## (NH₄)₂(H₃PO₄)(SO₄) (No. 7)
r2SCAN+rVV10 results
volume: 9 Å³ per atom

## Ti2V2C3 (R-3m)
DFT (r2SCAN) results
volume: 10 Å³ per atom

## Ca₂PbSnTe₄ (No. 123)
hybrid DFT (HSE06) results
volume: 33 Å³ per atom

## Ca₃LaCr₂Ti₂O₁₂ (No. 1)
r2SCAN+U results
volume: 11 Å³ per atom

## Sr2Fe2O5 (Fmmm)
hybrid DFT (HSE06) results
volume: 14 Å³ per atom
expt.: Sr2Fe2O5 (Ima2): volume 13.57 Å³/atom (diffraction)

## CeRu₄As₁₂ (No. 204)
DFT (r2SCAN) results
volume: 18 Å³ per atom

## Ti₃MnB₄ (No. 6), NM calculation
DFT (r2SCAN) results
volume: 10 Å³ per atom

## K₂CdZnF₆ (No. 225)
DFT (r2SCAN) results
volume: 15 Å³ per atom